| Crystal | Space group | Functional | Remark | Magnetic moment [μB per atom] | observed |
|---|---|---|---|---|---|
| tetragonal FeBaO₃ | P4/mbm | DFT (r2SCAN) | - | 0.80 | FeBaO3 (cubic perovskite, Pm-3m): saturation moment per atom = 0.7 μB (powder, in a saturating field, magnetisation) |
| trigonal CsTaP₂O₈ | P-3 | r2SCAN+rVV10 | - | 0.00 | - |
| orthorhombic Fe₅B₂ | Cmmm | DFT (r2SCAN) | - | 1.74 | - |
| monoclinic V₃Mn₂O₈ | C2/m | r2SCAN+U | - | 0.00 | - |
| orthorhombic Be₂PN₃ | Cmc2₁ | DFT (r2SCAN) | - | 0.00 | - |
| monoclinic AlLiAs₂O₇ | C2 | r2SCAN+rVV10 | - | 0.00 | - |
| rhombohedral La₂PbBr₂ | R-3m | r2SCAN+rVV10 | - | 0.00 | - |
| monoclinic MnNi₃Mg₃O₈ | C2/m | r2SCAN+U | - | 0.07 | - |
| monoclinic Fe₆Ge₅ | C2/m | DFT (r2SCAN) | - | 1.15 | - |
| triclinic Ti₂Fe₄O₉ | P1 | DFT (r2SCAN) | - | 0.53 | - |
| triclinic CsTe₂S₄ | P1 | DFT (r2SCAN) | - | 0.00 | - |
| tetragonal SrK₂F₄ | I-42d | DFT (r2SCAN) | - | 0.00 | - |
| monoclinic ZnCd₂Te₃ | Cc | r2SCAN+rVV10 | - | 0.00 | - |
| BaCdS2 | Pnma | r2SCAN+rVV10 | - | 0.00 | - |
| orthorhombic Fe₂Ca₃O₇ | Cmc2₁ | DFT (r2SCAN) | the magnetic order is undecided | 0.00 | - |
| Rb3Au2Br | P4/mmm | DFT (r2SCAN) | - | 0.00 | - |